According to HSE06 hybrid DFT, Sc2Zr2FeRuCo2 [I4mm, No. 107] (+2.4% (001) biaxial strain) has a volume of 16.4 Å³ per atom. At the r2SCAN meta-GGA level, Ta2GaAl [C2, No. 5] shows a density of 11.65 g/cm³, a mean distance to the nearest neighbour of 2.648 Å and a mean distance from Ga to its 11 nearest neighbours of 2.794 Å. According to DFT-LDA, HgMg3Se4 [P-43m, No. 215] has a hole mass (harmonic mean over directions) of 0.328 m_e. According to DFT (PBEsol), IrPdGe4 [P4/mmm, No. 123] has a bulk modulus of 134 GPa. According to vdW-DF-cx, LiCuS [P6_3/mmc, No. 194] has a lowest optical phonon at the zone centre (negative if imaginary) of -64.23 cm⁻¹. According to PET-OMat-S (machine-learned potential), CGe2Si7 [R3m, No. 160] has a formation energy of 0.24 eV per atom. At the DFT (PBEsol) level, Ca2FeO3 [Immm, No. 71] shows a volume of 12.1 Å³ per atom. At the LC-ωPBE level, calcium zinc oxysulfide [P3m1, No. 156] shows a volume of 17.1 Å³ per atom. At the PET-MAD-S 1.6 (machine-learned potential) level, Ca2BrF3 [Pn-3m, No. 224] shows a volume of 18.4 Å³ per atom. At the B3PW91 level, MnSe [Pmc21] (on the lattice of MnS) shows a largest spin moment on one atom of 4.201 μB. According to r2SCAN meta-GGA, Ca2MgO3 [Immm, No. 71] (under an applied pressure of 1.5 GPa) has a calculated band gap of 4.76 eV. Experiment gives BaSi2 (orthorhombic, Pnma) a highest zone-centre phonon of 486 cm⁻¹ (film, Raman microscopy). According to DFT-LDA, trigonal barium disilicide (remark: without LO-TO splitting) has a highest zone-center phonon frequency of 422 cm⁻¹.